Computed values

According to r2SCAN+U, triclinic CuZnNiO3 (P-1) has a calculated band gap of 0.48 eV.
At the r2SCAN+rVV10 level, Cu3SF (P-62c) shows a calculated band gap of 0.80 eV.
According to r2SCAN+rVV10, orthorhombic Y2GaP3 (Imm2) has a calculated band gap of 0.00 eV.
According to r2SCAN+rVV10, orthorhombic MgZn2Be2Te5 (P2221) has a calculated band gap of 2.30 eV.
According to HSE06 hybrid DFT, orthorhombic YSiF7 (Pmmn) has a calculated band gap of 9.07 eV.
At the HSE06 hybrid DFT level, ZrWO4 (C2/m) shows a calculated band gap of 0.87 eV.
At the HSE06 hybrid DFT level, Ca2AlVO6 (Cc) shows a calculated band gap of 2.72 eV.
According to HSE06 hybrid DFT, triclinic Cs10Rb2TiPb5Sn3S4 (P1) has a calculated band gap of 1.16 eV.
According to r2SCAN+rVV10, orthorhombic BiRh3S6 (Pca21) has a calculated band gap of 0.40 eV.
At the r2SCAN+rVV10 level, monoclinic AgSc2O2(PO4) (P21) shows a calculated band gap of 2.79 eV.
At the HSE06 hybrid DFT level, tetragonal BeAl2SiN4 (I-42m) shows a calculated band gap of 4.69 eV.
According to HSEsol, orthorhombic Ag3VO4 (P212121) has a calculated band gap of 2.88 eV.
As measured, SnGe7 (alloy, Fd-3m) has a band gap of 0.44 eV (film, 295 K, micro-photoluminescence peak of the direct band-edge emission). According to r2SCAN meta-GGA, cubic SnGe7 (P-43m) has a calculated band gap of 0.00 eV.
As measured, ZnSe0.5Te0.5 (alloy, F-43m) has a band gap of 2.12 eV. At the G0W0 with spin-orbit coupling level, tetragonal Zn2TeSe (I-42d) shows a calculated band gap of 2.38 eV.
At the HSE06 hybrid DFT level, trigonal LiTiSCl3 (P-3) shows a calculated band gap of 1.08 eV.
At the HSE06 hybrid DFT level, rhombohedral K4HgP2 (R-3m) shows a calculated band gap of 1.69 eV.
At the r2SCAN+U level, FeZrO4 (P4/mmm) shows a calculated band gap of 0.00 eV.
According to HSE06 hybrid DFT, orthorhombic K2CoO3 (Cmce) has a calculated band gap of 3.12 eV.
At the HSE06 hybrid DFT level, monoclinic CuFe2SnC2O4F12 (C2/c) shows a calculated band gap of 4.54 eV.
According to r2SCAN+rVV10, InSb3 (R-3m) has a calculated band gap of 0.00 eV.
At the DFT (PBEsol) level, κ-carbide Fe3AlC shows a calculated band gap of 0.00 eV.
At the HSE06 hybrid DFT level, K3MoCr2H12 (C2/m) shows a calculated band gap of 2.62 eV.
According to r2SCAN+rVV10, orthorhombic NaBi2SbO6 (Pbcn) has a calculated band gap of 3.41 eV.
According to r2SCAN meta-GGA, monoclinic SrSn2Se5 (C2/c) has a calculated band gap of 0.26 eV.